Calculated properties

TPSS gives MnO$_{8}$Sr$_{3}$V (#160) ((0001)-plane biaxial strain: +3%) a net magnetic moment μ of 0.15 Bohr magnetons per atom.
SevenNet-l3i5 (machine-learned potential) gives ordered Ba$_{0.5}$Sr$_{0.5}$RuO$_{3}$ (#44) ((001)-plane biaxial strain: +1%) a cell volume per atom of 13.2 A^3/atom.
PBE predicts that F$_{8}$PdPt (#5) (+1% [100] uniaxial strain) has an a-axis lattice constant of 9.584 angstrom, a unit-cell edge length b of 6.030 angstrom, a lattice constant c of 6.719 angstrom, a ρ$_{calc}$ of 5.517 g/cm^3, an average nearest-neighbor distance ⟨d$_{NN}$⟩ of 1.929 angstrom and a shortest bond length from Pt to its first coordination sphere of 1.891 angstrom.
Measurements on unstrained PbS (Fm-3m) find a volume of 26.15 Å³/atom (diffraction). PET-OMat-S (machine-learned potential) predicts that B1 lead(II) sulfide ((001)-plane biaxial strain: -0.75%) has a cell volume per atom of 26.7 A^3/atom.
r²SCAN gives ordered LuTa$_{0.5}$Nb$_{0.5}$O$_{4}$ (#5) a ρ$_{calc}$ of 8.737 g/cm^3, an average nearest-neighbor distance ⟨d$_{NN}$⟩ of 1.953 angstrom, an a-axis lattice constant of 6.971 angstrom, a unit-cell edge length b of 10.84 angstrom, a lattice constant c of 5.047 angstrom and a lattice parameter β (conventional cell) of 131.5 degrees.
PBE gives OSTa (#65) a ρ$_{calc}$ of 8.129 g/cm^3, an average nearest-neighbor distance ⟨d$_{NN}$⟩ of 2.191 angstrom, an a-axis lattice constant of 6.786 angstrom, a unit-cell edge length b of 8.592 angstrom, a lattice constant c of 3.209 angstrom and an average S-site bond length (3 nearest neighbors) of 2.445 angstrom.
PBE+U predicts that spinel Fe$_{2}$GeO$_{4}$ (FM) has a net magnetic moment μ of 1.14 Bohr magnetons per atom.
PBE+U predicts that BCdFeO$_{4}$ (#62) has an a-axis lattice constant of 10.97 angstrom, a unit-cell edge length b of 6.191 angstrom and a lattice constant c of 4.548 angstrom.
PBEsol predicts that NaLaZn2Cd2P4 (Pm) (+3% uniaxial strain along [010]) has a distance from cadmium to the furthest atom in its first coordination sphere of 2.629 angstrom and a ⟨ε$_{⊥}$⟩ of -0.811 %.
PBEsol+U predicts that ordered Sr$_{0.5}$Ca$_{0.5}$Mg$_{2}$Sb$_{2}$ (#10) has an average electron effective mass of 0.29 mₑ.
Experiment gives GaP (sphalerite, F-43m) a formation enthalpy of -24.8 kcal/mol (298 K, from cell with red phosphorus, emf). WC gives gallium(III) phosphide (GaP) (#194) (remark: doubtful: it includes the strain energy of another functional's geometry) a formation energy of -0.02 eV atom⁻¹.
PBE predicts that AlBNSb (P3m1) (at 5 GPa) has an electronic density of states near the Fermi level (within about 0.2 eV) of 0.097 states/eV per atom.
PBEsol predicts that CoRuSi$_{2}$ (#123) ((001)-plane biaxial strain: +3%) has a relative change in the (001) interplanar spacing of -1.776 %.
PBE predicts that Ga$_{4}$NPSb$_{2}$ (#160) (under an applied pressure of 1 GPa) has a calculated band-gap energy of 0.00 eV.
SevenNet-l3i5 (machine-learned potential) predicts that ordered Mg$_{0.375}$Zn$_{0.625}$O (#6) (Pm-type order, 54% pairs of dissimilar atoms) has a ΔE relative to the Pm ordered structure (42% unlike pairs) of -0.130 meV per atom.
HSE06@PBE gives a two-dimensional crystal of S$_{4}$Se$_{2}$W$_{3}$ (uniaxial strain of +3% parallel to the shortest primitive vector) (remark: doubtful) an IP of 5.46 eV.